DFT results

At the LDA level, PbSiCTe (space group R3m) shows a volume of 25.9 Å^3/atom.
At the PBE level, titanium monoselenide (TiSe) (space group Pm3̄m) shows a volume of 16.7 Å^3/atom. Experiment gives TiSe (P63/mmc) a volume of 17.06 Å³/atom (diffraction).
At the CHGNet 0.3.0 (machine-learned potential) level, Hf₂TiN₃ (space group P3̄m1) (ε_biax = -4.5% in the (0001) plane) shows a volume of 10.7 Å^3/atom.
According to PBEsol, gallium antimonide (GaSb) (space group P4/mmm) has a volume of 24.8 Å^3/atom.
At the LDA level, sphalerite (zinc(II) sulfide) shows a volume of 19.0 Å^3/atom. Measurements on it find a volume of 20.51 Å³/atom (diffraction).
According to PBE, InGa₂Al₅N₈ (space group P4̄2m) (ε_biax = -0.5% in the (001) plane) has a volume of 11.5 Å^3/atom.
According to vdW-DF-C09, Zn₅S₄Se (space group R3m) has a volume of 20.4 Å^3/atom.
At the LDA level, TiMoAl6 (space group P4/mmm) (-1.2% biaxial strain in the (001) plane) shows a volume of 14.5 Å^3/atom.